DFT results

Formula  Space group  Case  Method  Computed VBM–CBM gap [eV]  observed
SnCaCu2Se3S  Cm, #8  -  HSE03  1.41  -
NaLiAg2HfS4  P-42m  +2% biaxial strain in the (001) plane  DSH  3.80  -
Ag2Ba2SeTeF2  P4mm, #99  -1.5% biaxial strain in the (100) plane  PBEsol+D3(BJ)  1.43  -
MgCO3 (magnesium carbonate)  P321, #150  -1% uniaxial strain along [0001]  HSE06  6.97  -
anatase-type zirconia  -  +2.4% biaxial strain in the (110) plane  CAM-B3LYP  8.78  unstrained ZrO2 (phase not stated): band gap = 5.8 eV
Zr2TaSiC4  P3m1, #156  at 4.5 GPa  TPSS  0.00  -
Al8PAs5Sb2  R3m, #160  -  HSE12+SOC  1.08  -
AgInSrSe3  Cmcm, #63  -  HSE12+SOC  1.02  -
Al2Ni3CuHf2  P-4m2, #115  -  HISS+SOC  0.00  -
AlGaB2N4  R3m, #160  -1% biaxial strain in the (0001) plane  mBEEF  3.31  -
Fr2Li3IBr4  Cm  -  HSE06  4.58  -
BiCaO3  R3, #146  at 5 GPa  r²SCAN  2.41  -
HgCd3STe3  Pm, #6  at 3 GPa  r2SCANh  1.15  -
WC2  R-3m, #166  -  r²SCAN  0.00  -
Si5CGe4  R3m  -3% uniaxial strain along [0001]  r2SCAN+SOC  0.00  -
V3S2  I4/mmm, #139  at 3 GPa  PBEsol+DMFT  0.00  -
PdV  Pmma, #51  +1.5% uniaxial strain along [100], other dimensions held  HSE06  0.00  -
YGaCO  R-3m  -  HSE06  1.57  -
Al6As5Sb  C222, #21  at 2 GPa  B3LYP  2.38  -
Cd3ZnS4  Amm2  -  HSE06  2.29  -
CdS (cadmium sulfide)  P3221, #154  on the lattice of HgS  mTASK  1.90  unstrained CdS (wurtzite, P63mc): band gap = 2.53 eV (300 K)
InAlAg2O4  C2/m, #12  -  HSE06  2.22  -
Sn2SiS2Se4  P3m1, #156  on the lattice of Sn2GeS2Se4  HSE06+D3(BJ)  0.97  -
SnGe5Si2  Cmm2, #35  +1.5% biaxial strain in the (001) plane  vdW-DF2  0.00  -
Be3ZnAt8  C2  -  HSE06+D3  3.57  -
AuCs2Cl  R3m, #160  -  RS-DDH  4.37  -
Bi4Al3In  Cm, #8  -  r²SCAN  0.00  -
HfSSe  P3m1  -0.8% biaxial strain in the (0001) plane  HSE06+D3(BJ)  0.69  -
In3Ga4P6As  R3m  -1.5% biaxial strain in the (0001) plane  DSH  1.73  -
N  Cmcm  -  HSE06+D3  9.54  N2 (Pa-3): optical gap = 8.5 eV (film, 6 K, VUV absorption)
LiY2Si2  P4/mbm, #127  -  HSE06  0.00  -
V2Al  Cmcm  -  HISS  0.00  -